First-principles data

GGA-PBE gives orthorhombic ordered Hf0.5Zr0.5TaSi2 in No. 25 (biaxially strained by +2% in the (001) plane) a volume of 17.3 Å³/atom.
Experimentally, LaN (Fm-3m) has a volume of 18.50 Å³/atom (diffraction). GGA-PBEsol gives rock-salt LaN a volume of 18.1 Å³/atom.
rev-vdW-DF2 predicts that InB3N2P2 in Cm has a volume of 11.3 Å³/atom.
GFN1-xTB (tight binding) gives SnSi3 in R3m a volume of 24.1 Å³/atom.